BaSrTiSnO6 in F-43m by DFT (PBEsol) (remark: without LO-TO splitting) => highest Γ-point phonon frequency 779 cm-1
hexagonal ordered GaTe0.5Se0.5 in P63mc, #186, (0001) biaxial strain, ε = +3% by r²SCAN+rVV10 (remark: without LO-TO splitting) => highest Γ-point phonon frequency 284 cm-1
hexagonal LaNi2Si3 in P6/mmm, #191 by PET-OMat-S (machine-learned potential) (remark: without LO-TO splitting) => highest Γ-point phonon frequency 370 cm-1
Co2RuSi in Fm-3m by DFT (PBE) (remark: without LO-TO splitting) => highest Γ-point phonon frequency 261 cm-1
In4AsN3 in P-43m by DFT (PBEsol) (remark: without LO-TO splitting) => highest Γ-point phonon frequency 465 cm-1
cubic TiSiO4 in F-43m, #216 by DFT (PBE) (remark: without LO-TO splitting) => highest Γ-point phonon frequency 1054 cm-1
normal spinel Mg2SnO4 in Fd-3m, at 5 GPa by DFT (PBEsol) (remark: without LO-TO splitting) => highest Γ-point phonon frequency 729 cm-1
cubic Sr3Hg in Fm-3m, #225 by PW91 (remark: without LO-TO splitting) => highest Γ-point phonon frequency 120 cm-1
TiMoRe2 in Fm-3m by PET-OMat-S (machine-learned potential) (remark: without LO-TO splitting) => highest Γ-point phonon frequency 275 cm-1
cubic ordered InAs0.75P0.25 in P-43m, #215 by DFT (r2SCAN) (remark: without LO-TO splitting) => highest Γ-point phonon frequency 297 cm-1
monoclinic Mg3Al2SnO8 in Cm, #8 by MACE-MPA-0 (machine-learned potential) (remark: without LO-TO splitting) => highest Γ-point phonon frequency 674 cm-1
cubic CsRbSnCl6 in F-43m, #216 by DFT (PBE) (remark: without LO-TO splitting) => highest Γ-point phonon frequency 282 cm-1
orthorhombic Ag2CuSb in Pmn21, #31 by PET-OMAD-S (machine-learned potential) (remark: without LO-TO splitting) => highest Γ-point phonon frequency 168 cm-1
orthorhombic ordered NbAs0.5P0.5 in Imm2, #44 by PET-OMat-S (machine-learned potential) (remark: without LO-TO splitting) => highest Γ-point phonon frequency 358 cm-1
cubic WN2 in Fd-3m, #227, +3% [001] uniaxial strain by DFT (PBE) (remark: without LO-TO splitting) => highest Γ-point phonon frequency 1201 cm-1
tetragonal Cs2CuInBr6 in I4/mmm, #139 by DFT (PBE) (remark: without LO-TO splitting) => highest Γ-point phonon frequency 249 cm-1
tetragonal ordered Zr0.5Ti0.5O2 in I-4m2, #119, ε = +3% along [001], all other strain components zero by rigid-ion Morse (force field) (remark: without LO-TO splitting) => highest Γ-point phonon frequency 911 cm-1 [observed: unstrained Zr0.5Ti0.5O2 (zirconium titanate, Zr/Ti disordered, Pbcn): highest zone-centre phonon 790 cm⁻¹ (powder, Raman spectroscopy)]
hexagonal ordered Zr2Al0.5In0.5 in P-6m2, #187 by PET-OMAD-S (machine-learned potential) (remark: without LO-TO splitting) => highest Γ-point phonon frequency 276 cm-1
rhombohedral Li2TaSbO6 in R-3, #148 by DFT (PBE) (remark: without LO-TO splitting) => highest Γ-point phonon frequency 815 cm-1
rhombohedral ScGa2AlO6 in R3, #146, (0001) biaxial strain, ε = -1.5% by DFT (PBEsol) (remark: without LO-TO splitting) => highest Γ-point phonon frequency 693 cm-1
Ag3CuSn4 in P-3m1 by DFT (PBE) (remark: without LO-TO splitting) => highest Γ-point phonon frequency 189 cm-1
ordered PtSe0.5Te0.5, isolated sheet by DFT (PBE) (remark: without LO-TO splitting) => highest Γ-point phonon frequency 175 cm-1
wurtzite ZnS in P63mc, -2% biaxial strain in the (0001) plane by Stillinger-Weber (force field) (remark: without LO-TO splitting) => highest Γ-point phonon frequency 483 cm-1 [observed: unstrained ZnS (F-43m): highest zone-centre phonon 276.9 cm⁻¹ (inelastic neutron scattering at room temperature)]
monoclinic ordered Ge0.1Si0.9 in Cm, #8 by Tersoff (force field) (remark: without LO-TO splitting) => highest Γ-point phonon frequency 532 cm-1
wurtzite GaN, -1.2% [1-100] uniaxial strain by DFT (PBEsol) (remark: without LO-TO splitting) => highest Γ-point phonon frequency 681 cm-1 [observed: unstrained GaN (P63mc): highest zone-centre phonon 692 cm⁻¹ (300 K, inelastic x-ray scattering)]
monoclinic YAlB2N4 in Pm, #6 by PET-OMat-S (machine-learned potential) (remark: without LO-TO splitting) => highest Γ-point phonon frequency 1191 cm-1
BGaAlP3 in Imm2 by MACE-MPA-0 (machine-learned potential) (remark: without LO-TO splitting) => highest Γ-point phonon frequency 488 cm-1
trigonal ordered Cd0.5Zn0.5Se in P3m1, #156, (0001) biaxial strain, ε = -0.5% by Stillinger-Weber (force field) (remark: without LO-TO splitting) => highest Γ-point phonon frequency 320 cm-1
cubic W3Al in Pm-3n, #223 by DFT (PBEsol) (remark: without LO-TO splitting) => highest Γ-point phonon frequency 352 cm-1
hexagonal YRu3GaBi in P-6m2, #187 by SevenNet-l3i5 (machine-learned potential) (remark: without LO-TO splitting) => highest Γ-point phonon frequency 234 cm-1
MgZr in R-3m by DFT (PBEsol) (remark: without LO-TO splitting) => highest Γ-point phonon frequency 232 cm-1
ReTe2, isolated sheet by DFT (PBEsol) (remark: without LO-TO splitting) => highest Γ-point phonon frequency 230 cm-1